Calculated properties

Ag5CuAl4 in Pm, neutral Ag vacancy (site 5 of 5), 40-atom cell by HSE06 hybrid DFT -> density of states within about 0.4 eV of the Fermi level 0.218 states/eV per atom
YHf$_{2}$Rh$_{3}$ in P4/mmm, (110) facet, 9.1 Å thick film by DFT (PBEsol) -> density of states within about 0.2 eV of the Fermi level 0.595 states/eV per atom
tungstenite (WS$_{2}$) in P6$_{3}$/mmc, free-standing 2D crystal, 3L by HSE06@PBE -> calculated smallest direct gap 2.292 eV [observed: bulk WS2 (P63/mmc): smallest direct gap = 1.97 eV (spectroscopic ellipsometry)]
PtPdS$_{4}$ in C2/m by DFT-LDA (remark: doubtful: it relaxed to a cell whose proportions differ from the given one's by over 8%) -> density of states within about 0.4 eV of the Fermi level 0.285 states/eV per atom
WMo$_{2}$SnS$_{8}$ in P3m1, neutral Mo-site vacancy (site 2 of 2), relative to the pure elements, supercell of 36 atoms by r2SCAN+rVV10 -> formation energy 6.08 eV
LaCu2F6 in C2/m by r2SCAN+D4 -> magnetic moment 0.11 μB/atom
Al2PSb in R3m, (11-20) surface, 10.3 Å film by MACE-MPA-0+D3(BJ) (machine-learned potential) -> surface energy 0.74 J/m2
Nb2Mn3Pt in R-3m, Ni substituting for Pt, 1 in 4 by DFT (PBEsol) -> density of states within about 0.4 eV of the Fermi level 1.087 states/eV per atom
FeMn2Co3Pt4 in Amm2 by DFT (PBEsol) -> density 14.25 g/cm³, mean distance to the nearest neighbour 2.486 Å, lattice constant a 4.309 Å, lattice constant b 2.788 Å, lattice constant c 21.78 Å, mean distance from Co to its 12 nearest neighbours 2.626 Å
Hf4TiC2N3 in Immm, (010) surface, 9.0 Å film by SevenNet-l3i5 (machine-learned potential) -> surface energy 1.49 J/m2
WPt5Zn4 in P4/mmm, (101) surface, 5.5 Å film by HSE06 hybrid DFT (remark: doubtful: it includes the strain energy of another functional's geometry) -> surface energy 1.72 J/m2
Sr$_{4}$FeSbO$_{8}$ in Cmmm, neutral Sr-site vacancy (site 2 of 2), 28-site supercell by r2SCAN meta-GGA (remark: not the ground state) -> net spin moment of the cell 8 μB, largest spin moment on one atom 3.265 μB
La2W2O9 in P-1, Ta substituting for W (5-fold site), 1 in 4 by HSE06 hybrid DFT -> calculated widest gap near the Fermi level 2.442 eV, calculated gap between filled and empty levels 2.217 eV, net spin moment of the cell 1 μB, largest spin moment on one atom 0.539 μB
CsTl$_{2}$NbTe$_{4}$ in I$\bar{4}$2m, (001) facet, 13.5 Å thick film by HSE06 hybrid DFT -> mean distance to the nearest neighbour 2.957 Å, distance between the film's outermost nuclei 12.07 Å, shortest distance between two atoms 2.596 Å
Ta$_{4}$NbMoC$_{3}$ in P3m1, neutral Mo-site vacancy, relative to the pure elements, supercell of 36 atoms by r2SCAN meta-GGA -> formation energy 3.78 eV
ordered CdSe$_{0.8}$Te$_{0.2}$ in I$\bar{4}$, (100) facet, 14.6 Å thick film by HSE03 -> ionization potential 5.92 eV
BaPbHf$_{2}$O$_{6}$ in Fm$\bar{3}$m by MS1 (remark: doubtful) -> hole mass (harmonic mean over directions) 1.600 m_e
Sc$_{2}$TaRh$_{9}$ in P4/mmm, neutral Rh-site vacancy (site 4 of 4), 48-site supercell by r2SCAN meta-GGA -> mean outward shift of the defect site's first shell of neighbours -0.025 Å, largest shift of a host atom 0.102 Å
Ti$_{4}$InBiN$_{2}$ in P$\bar{6}$m2, (11$\bar{2}$0) facet, 6.4 Å thick film by r2SCAN meta-GGA -> surface energy 1.35 J/m2
Y3PdNiCuAl3 in P3, neutral Y vacancy, 27-atom cell by vdW-DF-cx -> density of states within about 0.4 eV of the Fermi level 0.694 states/eV per atom
GaTeSiAs in P3m1 by rev-vdW-DF2 -> shear modulus (Hill average) 18.55 GPa, Young's modulus (Hill average) 45.76 GPa, elastic constant C11 99.53 GPa, elastic constant C12 22.58 GPa, elastic constant C13 16.61 GPa
SrCuSn2 in Cmcm, (001) surface, 6.8 Å film by r2SCAN meta-GGA -> surface energy 0.79 J/m2
ordered TaGaOBr$_{0.5}$Cl$_{3.5}$ in P1 by M05 -> calculated band gap 3.68 eV
Pt2CuZn in I4/mmm by DFT-LDA -> density of states within about 0.2 eV of the Fermi level 0.360 states/eV per atom, mean Fermi velocity 7.815 10⁵ m/s